Crystal; Space group; System; experimental value; Theory; Remark; Result
KLiTe; P63/mmc; -; -; PBEsol; -; "D_calc 3.177 g/cc; average nearest-neighbour interatomic distance 3.021 Å; lattice constant a 4.733 Å; cell length c 9.356 Å; Li-site bond length averaged over the 3 nearest neighbours 2.733 Å"
MgScIrSi; F-43m, cubic; -; -; LDA; -; enthalpy of formation -0.64 eV atom⁻¹
AuInSTe; I212121, orthorhombic; in the AgInSTe lattice; -; PBEsol; without LO-TO splitting; top zone-centre optical mode 266 1/cm
Ta2ZnAl; Amm2, orthorhombic; +1% biaxial strain parallel to (001); -; r2SCAN; -; min. optical phonon freq. at Γ (imag. as negative) 75.97 1/cm
α-calcium metal; -; -; -; HSE06; -; "density of states within about 0.2 eV of the Fermi energy 0.952 states/eV per atom; average Fermi velocity 5.583 10⁵ m/s"
ZrTi3Ta4Si4; I4mm; -; -; r²SCAN-L; -; "density of states within about 0.4 eV of the Fermi energy 0.553 states/eV per atom; ZrTaSi–TiTaSi mixing energy (P4/nmm endmembers as reference) 13.69 meV per atom"
ordered Sc0.5Al0.5N; P-4m2, tetragonal; at 2 GPa; -; PET-MAD-S 1.6 (machine-learned potential); -; "lattice thermal conductivity (κxx + κyy + κzz)/3 at room temperature 92.51 W/m·K; lattice contribution to the thermal conductivity normal to the c axis at room temperature 104.5 W/m·K; κL,c(300 K) 68.51 W/m·K; mean κ_lat of the monoisotopic crystal at room temperature 92.58 W/m·K"
indium orthotantalate; C2/m, monoclinic; -; -; PBEsol; -; enthalpy of formation -2.37 eV atom⁻¹
GdSnC; P4/nmm; on the lattice of GdSnO; -; MS-PBEl; -; "density of states within about 0.2 eV of the Fermi energy 0.598 states/eV per atom; maximum atom-resolved spin moment 6.781 μB"
SrAg5; F-43m, cubic; -; -; mBEEF; -; density of states within about 0.2 eV of the Fermi energy 0.442 states/eV per atom
SiGe4C; P3m1; at 1.5 GPa; -; r2SCAN; -; V/N 18.4 Å^3/atom
GaAl6Sb7; I-4m2, tetragonal; -; -; r²SCAN+rVV10; -; V/N 29.1 Å^3/atom
lithium triniobate; Cm, monoclinic; -; LiNb3O8 (P21/c): band gap = 3.76 eV (powder, diffuse reflectance); DD-RSH-CAM; -; theoretical direct gap Eg,dir 5.074 eV
Pb5C2Ge3; R3m, rhombohedral; at 4 GPa; -; HSE06; -; density of states within about 0.2 eV of the Fermi energy 0.149 states/eV per atom
Mg3Hf3NiPd5; Cmm2, orthorhombic; at 8 GPa; -; PET-MAD-S 1.6 (machine-learned potential); without LO-TO splitting; top zone-centre optical mode 310 1/cm
GaAlB2AsP3; Pm; -; -; PBEsol; doubtful; static dielectric constant ε0 11.6
delafossite copper(I) aluminate; R-3m, rhombohedral; +1.6% strain along [11-20], no Poisson relaxation; -; TASK; -; theoretical Eg 2.69 eV
NaAgZnSiTe4; I-4, tetragonal; -; -; HSE06; -; V/N 31.6 Å^3/atom
Y4AsBiSb2; Cmmm, orthorhombic; -3.6% (001) biaxial strain, out-of-plane dimension fixed; -; PBEsol; -; "density of states within about 0.2 eV of the Fermi energy 0.165 states/eV per atom; energy relative to the unstrained structure 39.57 meV per atom; average in-plane stress (σxx + σyy)/2 (tensile > 0) -6.903 GPa"
H2HgNCl; Pmma, orthorhombic; -; -; rVV10; without LO-TO splitting; top zone-centre optical mode 3237 1/cm
KGaSiSeS3; P1, triclinic; -; -; HSE06; -; theoretical direct gap Eg,dir 4.295 eV
fct CoPt; -; +2.4% strain along [110], no Poisson relaxation; CoPt (P4/mmm): ordered moment = 1.7 μB (for Co, on a powder); PBEsol; -; "density of states within about 0.2 eV of the Fermi energy 1.160 states/eV per atom; average Fermi velocity 3.741 10⁵ m/s; DOS spin polarization near EF -63.97 %; maximum atom-resolved spin moment 1.907 μB; energy relative to the unstrained structure 8.489 meV per atom; tension-positive uniaxial stress 8.350 GPa"
SrNi3ZnAl; P2/m, monoclinic; -; -; r2SCAN; -; "D_calc 6.283 g/cc; average nearest-neighbour interatomic distance 2.559 Å; lattice constant a 5.101 Å; b 3.934 Å; cell length c 5.324 Å; conventional-cell β 118.3 degrees"
Zr3Sc3Ru2Au4; I4/mmm, tetragonal; -; -; PBEsol; -; enthalpy of formation -0.66 eV atom⁻¹